formula	space group	system	functional	result	experiment
monoclinic CuInW2O8	C2/c	-	PBEsol	length of lattice vector a 9.545 Å; cell parameter along the b axis 11.63 Å; c 4.979 Å; calculated density 8.101 g cm⁻³; average nearest-neighbor distance 1.899 Å; conventional unit cell angle β 91.63 degrees	a = 9.658, b = 11.65, c = 4.986 Å (X-ray diffraction, on the paper's own axes)
rhombohedral SnC	R3m	substitutional Ga on the Sn site (site 5 of 7), Ga doping level: 4.76%	PBEsol	length of lattice vector a 3.546 Å; c 60.77 Å; ⟨d_NN⟩ (dopant site, 4-fold coordination) 2.069 Å; relative variation of the volume per atom -1.091 %	-